Simulation summary

| Compound | Space group | Theory | Remark | Result | experimental value |
|---|---|---|---|---|---|
| BaV2O5(SeO3) | Pnma | RPBE | it relaxed far from the starting structure | lattice constant a 13.705 Å; lattice constant b 5.458 Å; lattice constant c 11.506 Å | a = 13.929, b = 5.379, c = 8.985 Å (296 K, diffraction, on the paper's own axes) |
| calomel (mercurous chloride) | - | B3LYP | - | calculated least direct gap 4.53 eV | - |